Simulation summary

r2SCAN+U gives the barium yttrium molybdenum oxide Ba2YMoO6 (#139) a net magnetic moment μ of 0.00 Bohr magnetons per atom.

DFT-r2SCAN gives KNOSi (#29) an average volume per atom of 13.5 Å³/atom.

r2SCAN+rVV10 gives the potassium nickel vanadium fluoride KNiVF5 (#12) a net magnetic moment μ of 0.00 Bohr magnetons per atom.

DFT-r2SCAN predicts that YIrGe2 (Immm) has a theoretical bandgap of 0.00 eV.

r2SCAN+rVV10 gives the chromium telluride Cr3Te4 (#166) a formation energy of -0.40 eV per atom.

DFT-HSE06 gives Cs2UO4 (I4/mmm) an average volume per atom of 20.9 Å³/atom.

a Pourbaix diagram (r2SCAN, with tabulated energies of ions and oxides) predicts that U9B2N9 (Cmmm) (pH: 7) has an energy above the Pourbaix hull at pH = 7 and E = 0 V of 2.04 eV per atom, a mole fraction of constituent elements other than O and H leached or evolved as gas at 0 V, pH 7 of 55 % and a volume ratio of oxygen-containing solid products to the parent phase at pH 7 and 0 V of 1.3.

DFT-r2SCAN gives Ag5Pb2O6 (P-3m1) a formation energy of -0.39 eV per atom.

r2SCAN+rVV10 predicts that the potassium lutetium chloride KLuCl4 (#13) has a mass per unit volume of 3.32 g cm⁻³, an energy relative to the most stable decomposition products of 33 meV per atom and an E_coh of 4.32 eV per atom.

r2SCAN+U+rVV10 predicts that Sr2PbO4-type GeMn2O4 has an average volume per atom of 10.2 Å³/atom.

DFT-r2SCAN gives AsHf2SbTi2 (#99) an average volume per atom of 18.6 Å³/atom.

As measured, MgZn2 (P63/mmc) has a volume of 16.23 Å³/atom (diffraction) and a formation enthalpy of -32.7 kJ/mol (298 K, tin solution calorimetry). DFT-PBEsol predicts that C14 Laves phase MgZn2 (compare: elements) has a volume calculated with the PBEsol functional of 15.86 Å³/atom and a formation energy calculated with the PBEsol functional of -0.149 eV per atom.